Calculated properties

formula, symmetry, functional, result, experimental value
NiAs-type MnSb, P63/mmc, r2SCAN, largest atomic moment 3.88 μB; magnetisation 1.00 T; size of the spin polarisation at Fermi level 4 %; lead of parallel spins over the best other order 76.8 meV per magnetic atom, "ordered moment 3.3 μB (powder, for Mn, 293 K, form factor extrapolated to H = 0, neutron diffraction), saturation magnetisation 0.892 T (298 K)"
KTiCl2F2, Cmmm, r²SCAN+U, largest atomic moment 0.71 μB; magnetisation 0.00 T; lead of parallel spins over the best other order -4 meV per magnetic atom, -
O'3-sodium nickel oxide, -, r²SCAN+U, largest atomic moment 0.99 μB; magnetisation 0.00 T; lead of parallel spins over the best other order -4 meV per magnetic atom, "ordered moment 1 μB (monoclinic Jahn-Teller distorted layered structure, powder, for Ni, neutron diffraction)"
Li2CoSe2, "Ibam, orthorhombic", r2SCAN, largest atomic moment 2.30 μB; magnetisation 0.00 T; lead of parallel spins over the best other order -125 meV per magnetic atom, -